Calculated properties

Task: estimate the LDA result for TaLi2SbO6 [R3, no. 146].
Answer: lattice constant a 5.084 Å and lattice constant c 13.61 Å

Q: What does r²SCAN give for InAl2N3 [Cm]?
A: The lattice constant a is 12.00 Å, the lattice constant b is 3.233 Å and the lattice constant c is 7.715 Å.

Task: estimate the PBE result for L12 PtNi3 [Pm-3m].
Answer: lattice constant a 3.656 Å, density 12.61 g/cm³, mean distance to the nearest neighbour 2.585 Å and shortest distance between two atoms 2.585 Å
As measured, it has a = 3.65 Å (L1_2).

Q: What does LDA give for Ge [Ia-3, no. 206]?
A: The lattice constant a is 6.885 Å.
When it is measured, a = 6.932 Å (BC8, 298 K, metastable, recovered from high pressure, powder X-ray diffraction).

Task: estimate the PBE result for PbSiC2 [P3m1].
Answer: lattice constant a 3.420 Å and lattice constant c 11.38 Å

Q: What does r²SCAN give for Ga6N5P [Cm]?
A: The lattice constant a is 17.17 Å, the lattice constant b is 3.287 Å, the lattice constant c is 5.374 Å and the β of the conventional cell is 90.29 °.

Task: estimate the r²SCAN result for InGaS2Te [Imm2].
Answer: lattice constant a 7.186 Å, lattice constant b 7.603 Å, lattice constant c 10.63 Å, density 4.303 g/cm³, mean distance to the nearest neighbour 2.413 Å and shortest distance between two atoms 2.285 Å

Q: What does PBEsol give for HfSiO [P4/nmm]?
A: The lattice constant a is 3.265 Å, the lattice constant c is 7.170 Å, the density is 9.672 g/cm³, the mean distance to the nearest neighbour is 2.210 Å and the shortest distance between two atoms is 2.161 Å.

Task: estimate the PBE result for TiSi3C4 [P3m1, no. 156].
Answer: lattice constant a 3.146 Å, lattice constant c 10.46 Å, density 3.337 g/cm³, mean distance to the nearest neighbour 1.919 Å and shortest distance between two atoms 1.893 Å

Task: estimate the PBE result for a Ge substitutional on Si in AlMo6Si [Pm-3, no. 200] (substitution level 1/4).
Answer: lattice constant a 4.944 Å, mean distance from the doped site to its 12 nearest neighbours 2.779 Å and change in volume per atom 0.408 %

Task: estimate the r²SCAN result for Al4Sr [I4/mmm, no. 139].
Answer: lattice constant a 4.441 Å and lattice constant c 11.23 Å
When it is measured, a = 4.461, c = 11.209 Å.

Task: estimate the r²SCAN result for a P substitutional on S (site 2 of 2) in In2Li2SeS3 [C2, no. 5] (P doping level: 16.7%).
Answer: lattice constant a 12.91 Å, lattice constant b 5.825 Å, lattice constant c 5.758 Å, mean distance from the doped site to its 4 nearest neighbours 2.565 Å and change in volume per atom 1.323 %

Q: What does r²SCAN give for MoW2Si6 [C222, no. 21]?
A: The lattice constant a is 4.582 Å, the lattice constant b is 7.942 Å and the lattice constant c is 6.600 Å.

Task: estimate the r²SCAN+D3(BJ) result for 2H-WSSe [P6_3mc, no. 186].
Answer: lattice constant a 3.231 Å, lattice constant c 12.72 Å, density 8.518 g/cm³, mean distance to the nearest neighbour 2.448 Å and mean spacing of the layers 6.359 Å

Task: estimate the PBE result for Nb3W2C2N3 [P3m1].
Answer: lattice constant a 2.946 Å and lattice constant c 14.40 Å

Q: What does PBE give for a Cl substitutional on S in SnS2 [I4_1/amd, no. 141] (substitution level 1/16)?
A: The lattice constant a is 7.487 Å, the mean distance from the doped site to its 3 nearest neighbours is 2.811 Å and the change in volume per atom is 1.091 %.

Q: What does PBE give for BiAu3 [Pmmn, no. 59]?
A: The lattice constant a is 4.672 Å, the lattice constant b is 5.997 Å, the lattice constant c is 6.151 Å, the density is 15.41 g/cm³, the mean distance to the nearest neighbour is 2.937 Å and the shortest distance between two atoms is 2.886 Å.

Q: What does r²SCAN give for a C substitutional on N in Ti3N2 [R-3c, no. 167] (C doping level: 12.5%)?
A: The lattice constant a is 5.195 Å, the lattice constant c is 14.48 Å, the mean distance from the doped site to its 6 nearest neighbours is 2.118 Å and the change in volume per atom is 0.862 %.

Task: estimate the PBEsol result for a Ta substitutional on Lu in Fe2Lu [Fd-3m, no. 227] (Ta doping level: 25%).
Answer: lattice constant a 6.944 Å, mean distance from the doped site to its 16 nearest neighbours 2.886 Å and change in volume per atom -2.753 %

Task: estimate the PBEsol result for Mn substituting for Zr in ZrTiCoSi2 [I-4m2] (1 in 5).
Answer: lattice constant a 3.740 Å, lattice constant c 10.61 Å, mean distance from the doped site to its 16 nearest neighbours 3.059 Å and change in volume per atom -0.738 %

Task: estimate the PBEsol result for wurtzite LiF.
Answer: lattice constant a 3.098 Å and lattice constant c 4.801 Å

Task: estimate the PBE result for an I substitutional on S (next to 6 Mg) in Mg2Cd4S3Se3 [P-3m1, no. 164] (substitution level 1/9).
Answer: lattice constant a 3.955 Å, lattice constant c 19.45 Å, mean distance from the doped site to its 6 nearest neighbours 3.017 Å and change in volume per atom 3.360 %

Task: estimate the PBE result for Hg3Cd3Se2Te4 [P3m1, no. 156].
Answer: lattice constant a 4.609 Å and lattice constant c 22.53 Å

Task: estimate the LDA result for Pt2Y [Fd-3m].
Answer: lattice constant a 7.550 Å
Experiment gives Pt2Y (Fd-3m) a = 7.59 Å (C15).